Computed values

1. rhombohedral LuScCl6 (R3): hybrid DFT (HSE06) calculated direct band gap 5.693 eV
2. tetragonal Ge2SiN4 (I-42d), +3% uniaxial strain along [100]: revTPSS calculated direct band gap 2.315 eV
3. monoclinic NaAgIn2S4 (C2/m), at 3 GPa: HSE06@PBE calculated direct band gap 2.187 eV
4. kalsilite (KAlSiO4) (P63), -3% biaxial strain in the (11-20) plane: HSE06@PBE calculated direct band gap 6.440 eV
5. Rb4Cl3Br (Pmmm): WC calculated direct band gap 4.689 eV
6. monoclinic Mg2SiO4 (C2/m), at 7.5 GPa: HSE06@PBE calculated direct band gap 7.089 eV; vs experimental value: Mg2SiO4 (Pnma) at ambient pressure: optical gap = 8.4 eV (optical absorption and reflectivity)
7. spinel Sn3N4 (Fd-3m): DFT (PBEsol) calculated direct band gap 0.468 eV; vs experimental value: band gap = 1.55 eV (γ, spinel)
8. orthorhombic ordered W0.75Mo0.25O3 (Pmm2), +0.75% biaxial strain in the (100) plane: DFT (LDA) (remark: doubtful: the gap is so narrow that the bands may be crossed or inverted) calculated direct band gap 0.151 eV
9. orthorhombic ordered Zr0.5Ti0.5O2 (Pmn2_1), +4.5% shear strain between [100] and [010]: DFT (PBEsol) calculated direct band gap 3.388 eV; vs experimental value: unstrained Zr0.5Ti0.5O2 (alloy, Pbcn): band gap = 3.65 eV (diffuse reflectance at room temperature)
10. cubic perovskite BaZrO3: optB88-vdW calculated direct band gap 3.400 eV; vs experimental value: smallest direct gap = 4.86 eV (cubic perovskite, UV-visible transmittance)
11. TiSnS4, ultrathin sheet, on the lattice of ZrSnS4: hybrid DFT (HSE06) calculated direct band gap 1.498 eV
12. orthorhombic LiAgH2O2 (Pma2): DFT (PBEsol) calculated direct band gap 1.849 eV
13. trigonal SnBi4Te7 (P-3m1): HSE06@PBE (remark: doubtful: the step to a band edge, which was taken from another method's bands, may not hold here) calculated direct band gap 0.553 eV
14. P2O3 (Pccn): LAK calculated direct band gap 2.715 eV
15. monoclinic ordered In0.75Al0.25N (Pc): PBEsol+D3 calculated direct band gap 0.520 eV
16. hexagonal GaS: HSE06@PBE calculated direct band gap 2.446 eV; vs experimental value: smallest direct gap = 3.05 eV (hexagonal)